Computed values

crystal, symmetry, system, functional, remark, result, lab value
CrFeAs, P4/nmm, -, MACE-MPA-0 (machine-learned potential), -, Voigt–Reuss–Hill shear modulus 51.49 GPa; E_Hill 138.1 GPa; elastic stiffness c11 184.9 GPa; elastic stiffness c12 116.4 GPa; elastic stiffness c13 124.7 GPa; elastic stiffness c33 200.7 GPa, -
fct CoPt, -, "(110) surface, 5.6 Å thick layer", revPBE, -, net spin moment 1.24 Bohr magnetons per atom, -
SnSiGe2, P-4m2, -, r2SCAN meta-GGA, -, Debye characteristic temperature from elastic data 350.4 K, -
cubic InP, F-43m, "Ge_In, on 1 of 27 sublattice sites", r2SCANh, doubtful, net spin magnetisation per cell 1 Bohr magnetons, -
ullmannite NiSbS, -, -, MACE-MPA-0 (machine-learned potential), -, average volume per atom 17.6 Å³ per atom, volume = 16.95 Å³/atom (diffraction)
MoSeTe, P-3m1, "sheet, 4 layers", PBE+D3(BJ), -, ionization energy 4.82 eV, -
Ga2AlN3, P63mc, "neutral V_Ga (site 2 of 2), 36 atoms per supercell, pure elements as reference", DFT (PBE), -, formation enthalpy 6.99 eV, -
CsRbLu2Se4, C2/m, -, DFT (PBE), -, unit cell dimension a 16.53 Å; b-axis lattice constant 4.185 Å; lattice parameter c 7.247 Å; mass per unit volume 5.918 g cm⁻³; average nearest-neighbor distance ⟨dNN⟩ 3.015 Å; angle β between the conventional lattice vectors a and c 98.31 °, -
Pd3Au2CuSn6, P-3m1, -, DFT (PBE), -, unit cell dimension a 4.191 Å; lattice parameter c 16.86 Å, -
LaNi2Pt3, Cmmm, -, optB88-vdW, -, average volume per atom 17.3 Å³ per atom, -
MgCu2GeTe4, I-4, "neutral V_Cu (site 1 of 2), 32-site supercell", DFT (PBEsol), -, average outward breathing displacement of the defect's nearest neighbours -0.123 Å; maximum host-atom displacement Δr_max 0.141 Å, -
Ge3Si3N8, R3, "Sb_Ge, on 1 of 6 sublattice sites", PBE+D3, doubtful: it includes the strain energy of another functional's geometry, ΔE_sub 4.12 eV, -
corundum-type In2O3, R-3c, "(0001) surface, 7.4 Å film", DFT-LDA, doubtful: it includes the strain energy of another functional's geometry, E_surf 1.21 J m-2, -
rhombohedral Al4C3, R-3m, "(11-20) surface, 8.3 Å thick layer", PBE+D3(BJ), doubtful: it includes the strain energy of another functional's geometry, E_surf 2.25 J m-2, -
Zn3S2Se, I-4m2, "neutral V_Se, 30-atom supercell at -1.5% equibiaxial strain parallel to (001), pure elements as reservoirs", DFT (PBEsol), -, formation enthalpy 3.18 eV, -
AlN, F-43m, -, r2SCAN meta-GGA, doubtful: it includes the strain energy of another functional's geometry, enthalpy of formation -1.67 eV per atom, "AlN (wurtzite, P63mc): formation enthalpy = -318.4 kJ/mol (300 K)"
Sn3Ge3Si2, P3m1, -, DFT (PBE), -, unit cell dimension a 4.252 Å; lattice parameter c 13.98 Å, -
MnGa4, Im-3m, "neutral V_Ga, Mn-rich case, periodic cell with 30 atoms", optB88-vdW, doubtful: it includes the strain energy of another functional's geometry, formation enthalpy 0.83 eV, -
Fe2AlB2 MAB phase, -, "C_B, with 25% carbon", DFT (PBEsol), -, unit cell dimension a 2.836 Å; b-axis lattice constant 11.02 Å; lattice parameter c 2.817 Å; average distance from the dopant site to its 2 nearest neighbors 1.652 Å; atomic volume change ΔΩ/Ω0 -1.068 %, -
InAs, R-3m, "Sn_In, biaxial ε∥ = +0.8% on (111), 12.5% Sn", DFT (PBEsol), -, D(E) averaged from about 0.4 eV below to about 0.4 eV above EF 0.456 states/eV per atom, -
YSc5N6, C2/m, -, DFT (PBE), -, incompressibility 187 GPa, -
TiSi3C4, P3m1, "(11-20) surface, 6.3 Å thick layer", AM05, -, ionization energy 4.68 eV, -
Ga2AlInAs3Sb, Pmm2, -, PBE+D3(BJ), doubtful: it includes the strain energy of another functional's geometry, enthalpy of formation -0.23 eV per atom, -
LiInO2, I41/amd, "neutral Li-on-In antisite, under +1.2% of biaxial strain in the (001) plane, 32-atom cell, from the pure elements", DFT (PBEsol), -, formation enthalpy 3.13 eV, -
MnCoPb, P63/mmc, -, DFT (PBE), -, net spin moment 1.45 Bohr magnetons per atom, -
AsN, Cmc21, "2D sheet, 2 layers thick", rev-vdW-DF2, -, electron affinity 3.58 eV, -
Zr3CN2, P-3m1, "(10-10) surface, 8.5 Å thick layer", DFT (PBEsol), -, WF 3.63 eV, -
epsilon-FeSi, -, "(001) surface, 6.7 Å thick layer", rev-vdW-DF2, doubtful, WF 4.82 eV, -
CaZn3O4, R3m, "F_O (site 2 of 4), with 6.25% fluorine", r2SCAN meta-GGA, -, unit cell dimension a 3.354 Å; lattice parameter c 32.81 Å; average distance from the dopant site to its 4 nearest neighbors 2.182 Å; atomic volume change ΔΩ/Ω0 1.946 %, -
SnSSe, -, 2D sheet, DFT (PBEsol), doubtful, electron affinity 5.17 eV, -
BPS4, I-4, "(100) surface, 7.9 Å thick layer", DFT (PBEsol), -, E_surf 0.59 J m-2, -
Ga8Se5S3, P3m1, -, r2SCAN+D3(BJ), -, calculated largest Eg near the Fermi energy 1.485 eV; calculated gap between the highest occupied and lowest unoccupied levels 1.485 eV, -